Formula, Space group, Functional, Result, expt.
body-centered cubic Nb, -, DFT-PBE, average volume per atom 18.1 Å³/atom, volume 18.07 Å³/atom (diffraction)
HfSnO4, I41md, HSE06@PBE, calculated electronic band gap 4.06 eV, -